Computed values

rutile VO2 by a Pourbaix diagram (r2SCAN, with tabulated energies of ions and oxides) → largest driving force to decompose in water at pH 2 from 0.9 to 1.5 V 0.34 eV per atom